Benchmark for NiC8H12S4 (P-1)

Volume
- calculated, r²SCAN+rVV10: 10.85 Å³/atom
- expt.: 11.49 Å³/atom (293 K, diffraction)